Compound, Space group, System, Functional, Remark, Result, experiment
CrFeCoSi, "F-43m, cubic", -, SCAN, -, net magnetic moment 0.75 μB per atom, "CrFeCoSi (alloy, Fm-3m): saturation moment per atom 0.705 μB (saturation magnetization)"
chalcopyrite AgGaTe2, -, -, HSE06, -, volume 30.9 Å³ per atom, volume 29.51 Å³/atom (diffraction)
V3WSi2C2, P3m1, -, optB88-vdW, -, density of states within about 0.2 eV of the Fermi level 0.590 states/eV per atom, -
CaZn3SeTeS2, "Pmm2, orthorhombic", -, r2SCAN, without LO-TO splitting, highest zone-center phonon frequency 317 cm⁻¹, -
VIrCo, "P6_3/mmc, hexagonal", +1.5% biaxial strain in the (0001) plane, SG4, -, "density of states within about 0.2 eV of the Fermi level 0.709 states/eV per atom; energy relative to the unstrained cell 10.90 meV/atom; mean in-plane stress, positive in tension 9.450 GPa", -
monoclinic BaBiO3, C2/m, +1% biaxial strain in the (001) plane, r2SCAN, -, volume 16.8 Å³ per atom, unstrained BaBiO3 (C2/m): volume 16.51 Å³/atom (diffraction)
ordered Si0.5Ge0.5, "R3, rhombohedral", at 2.5 GPa, r2SCAN, -, change in volume -2.912 %, -
CdInAsS, "R3m, rhombohedral", +1.5% uniaxial strain along [0001], HSE06, -, theoretical band gap 0.79 eV, -
Sr2HgF6, Immm, -, PBEsol, -, mean electronic relative permittivity 2.690; long-wavelength refractive index (mean over directions) 1.640, -
Ba2CoAgC, "P4/mmm, tetragonal", at 6 GPa, vdW-DF2, -, density of states within about 0.2 eV of the Fermi level 0.609 states/eV per atom, -
vacancy-ordered double perovskite Rb2PtCl6, "Fm-3m, cubic", -, PBEsol, -, lowest optical phonon at the zone centre (negative if imaginary) 45.14 cm⁻¹, -
Ca3SnPb2Se6, "C2/m, monoclinic", -, r2SCAN, -, formation energy -1.45 eV per atom, -